Calculated properties

formula, space group, system, method, remark, result, observed
Ni2B, I4/mcm, (211) surface, DFT (r2SCAN), "on (211), next to Ni", activation barrier Ea for dissociative adsorption of CH4(g) calculated with the r2SCAN functional 0.62 eV; kinetic barrier to dissociation of surface-bound CH4 with the r2SCAN meta-GGA 0.76 eV; ETS for CH4 dissociation in r2SCAN 0.62 eV; r²SCAN co-adsorption energy of adjacent CH4 fragments 0.14 eV, -
Al17Ir19Si25, "Imm2, #44", -, DFT (r2SCAN), -, magnetization M 0.00 μB per atom, -
Bi2In4PbTe, "P4mm, #99", -, r²SCAN+rVV10, -, density 8.32 g/cc; E_compound − E_competing phases 75 meV per atom; E_coh 2.73 eV per atom; DOS at the Fermi level 0.41 per eV per atom, -
AcSBr, Pbca, (010) surface, r²SCAN+rVV10, -, valence band maximum below the vacuum level 6.30 eV, -
scandium tungstate (Sc2W3O12), "P213, #198", -, DFT (r2SCAN), -, volume 19.5 Å³ per atom, "Sc2W3O12 (Pbcn): volume 18.19 Å³/atom (150 K, diffraction)"
Zr7SiAs6, R-3, (12-32) surface, DFT (r2SCAN), -, γ_surf 0.79 J/m2, -
ZrMo2O8, P4/nnc, -, hybrid DFT (HSE06), -, computed bandgap energy 4.34 eV, -
Ir2Mo3O12, "Pbcn, #60", -, r²SCAN+U, -, formation energy -1.57 eV per atom, -
Cs2MnSe2, Pccm, -, r²SCAN+rVV10, -, magnetization M 0.00 μB per atom, -
(010)-oriented AgCl32Cs15I16Pd8 surface, "Imm2, #44", -, DFT (r2SCAN), -, γ_surf 0.25 J/m2, -
Nb5Pb2Te2, Cmmm, -, r²SCAN+rVV10, -, formation energy -0.13 eV per atom, -
MnP-type tungsten monophosphide, "Pnma, #62", -, DFT (r2SCAN), -, magnetization M 0.00 μB per atom, -